Compound; Symmetry; System; experiment; Method; Remark; Calculated minimum direct band gap [eV]
zinc-blende AlAs; F-43m; +2.4% uniaxial strain along [001]; unstrained AlAs (F-43m): smallest direct gap 3.02 eV (298 K, at zone centre); PBE0@PBE; -; 3.056
Cs4HfGeCl12; R-3m; -; -; PBEsol; -; 2.562
tetragonal NaLaPb2O6; I-42m; on the lattice of NaLaTi2O6; -; mBJ; -; 2.037
In2O3; C2/m; -; In2O3 (Ia-3): optical gap 3.75 eV (undoped); HSE06; -; 2.205
rhombohedral CdAl2GeO6; R3; +2.25% shear strain between [1-100] and [11-20]; -; PBE; -; 2.567
tetragonal Pb2HfSnO6; P4/mmm; -; -; revPBE; -; 2.406
2H-CuGaO2; P63/mmc; -; CuGaO2 (Pna21): band gap 1.47 eV (powder, diffuse reflectance absorption edge); LDA; -; 1.679
InP; -; +2% biaxial strain in the (001) plane, other dimensions held; unstrained InP (zinc blende, F-43m): band gap 1.34 eV (300 K); PBE; doubtful: the gap is so narrow that the bands may be crossed or inverted; 0.145